| Formula | Space group | Case | Method | Remark | Result | experimental value |
|---|---|---|---|---|---|---|
| Ga2BAs3 | P3m1 | at 1.5 GPa | GGA-PBE | - | calculated band gap Eg 0.00 eV | - |
| LaLuO3 | P-3m1 | - | HSE | - | calculated band gap Eg 5.61 eV | LaLuO3 (Pnma): optical gap 5.6 eV (at an unstated temperature, on a single crystal) |
| CsSrCl3 | Cmcm | - | GGA-PBEsol | - | atomic volume 33.0 Å³/atom | - |
| Sc2CS | R3m | - | GGA-PBEsol | - | harmonic average of the effective mass of holes over crystal directions 1.056 m_0 | - |
| ordered W0.5Mo0.5O3 | - | atomically thin sheet, both in-plane lattice constants changed by +1.5% | GGA-PBEsol | - | avg. NN distance rNN 1.781 Å; thickness excluding van der Waals radii 6.234 Å; shortest W–neighbor distance in the first coordination shell 1.697 Å; distance from tungsten to the furthest atom in its first coordination sphere 2.060 Å | - |
| ScInO3 | #194 | +0.75% (0001) biaxial strain | GGA-PBEsol | - | lattice parameter along the a axis 3.449 Å; c 12.43 Å; ρ_calc 5.389 g/cm³; avg. NN distance rNN 2.083 Å; shortest Sc–neighbor distance in the first coordination shell 1.991 Å; distance from scandium to the furthest atom in its first coordination sphere 2.101 Å | - |
| InTaS2 | #187 | uniaxially strained by +1% along [1-100] | PET-OMAD-S (machine-learned potential) | - | total energy per atom referenced to zero strain 0.756 meV per atom; uniaxial stress σ (positive in tension) 1.169 GPa | - |
| ReIrCu2P6 | R-3 | at 4 GPa | GGA-PBEsol | - | atomic volume 15.3 Å³/atom | - |
| ZnAgNiTa | #99 | external pressure of 8 GPa | GGA-PBEsol | - | ρ_calc 12.48 g/cm³; avg. NN distance rNN 2.527 Å; mean distance d_avg of the 9 nearest atoms from the Ni site 2.535 Å | - |
| GaAlP2 | R3m | - | GGA-PBEsol | without LO-TO splitting | maximum zone-center phonon frequency (no LO-TO splitting) 448 cm-1 | - |
| ordered Cs0.5Rb0.5Cl | #164 | under biaxial strain of +3% in the (0001) plane, other dimensions fixed | GGA-PBEsol | without LO-TO splitting | maximum zone-center phonon frequency (no LO-TO splitting) 131 cm-1 | - |
| ordered ZrGe0.5Si0.5O4 | #65 | - | GGA-PBEsol | - | ρ_calc 5.316 g/cm³; avg. NN distance rNN 1.876 Å; lattice parameter along the a axis 6.453 Å; b-axis length 6.605 Å; c 6.026 Å; mean distance d_avg of the 6 nearest atoms from the Zr site 2.074 Å | - |
| cubic ZrBaO3 | - | -1.5% (001) biaxial strain | GW (G0W0@PBEsol) | - | calculated band gap Eg 4.81 eV | unstrained ZrBaO3 (cubic perovskite, Pm-3m): band gap 5.3 eV |
| ordered WS1.5Se0.5 | - | atomically thin sheet, +1.5% uniaxial strain along the shortest lattice vector | LDA | - | in-plane strain perpendicular to the loading direction -0.305 % | - |
| GaBP2 | #156 | uniaxially strained by +2% along [0001] | vdW-DF-C09 | without LO-TO splitting | maximum zone-center phonon frequency (no LO-TO splitting) 682 cm-1 | - |
| NaAuTe | P63/mmc | +1% uniaxial strain along [0001], other dimensions held | MACE-MPA-0 (machine-learned potential) | - | total energy per atom referenced to zero strain 0.216 meV per atom; uniaxial stress σ (positive in tension) 0.246 GPa | - |
| HfZr2N3 | P2/m | - | PBE+rVV10L | doubtful: it includes the strain energy of another functional's geometry | configurational energy (P21/m ordering taken as zero) 3.910 meV per atom | - |
| InHf3N4 | #221 | - | r²SCAN | - | density of states within about 0.2 eV of the Fermi energy 0.294 states/eV per atom | - |
| ordered Mg0.4Zn0.6O | #160 | - | GGA-PBE | - | harmonic average of the effective mass of holes over crystal directions 0.816 m_0 | - |
| TiMg | #166 | - | r²SCAN | - | ρ_calc 3.148 g/cm³; avg. NN distance rNN 2.916 Å; lattice parameter along the a axis 2.916 Å; c 15.51 Å; mean distance d_avg of the 12 nearest atoms from the Ti site 3.000 Å | - |
| Fe2BiAlO6 | #146 | - | MACE-MPA-0 (machine-learned potential) | - | atomic volume 11.5 Å³/atom | - |
| ordered Ta0.4Nb0.6P | #166 | - | GGA-PBE | doubtful | density of states within about 0.2 eV of the Fermi energy 0.689 states/eV per atom | - |
| Co4PtRuSi6 | #121 | - | GGA-PBEsol | - | heat of formation -0.38 eV atom⁻¹ | - |
| Zr3Se4Te2 | C2/m | at 1.5 GPa | GGA-PBE | - | atomic volume 27.0 Å³/atom | - |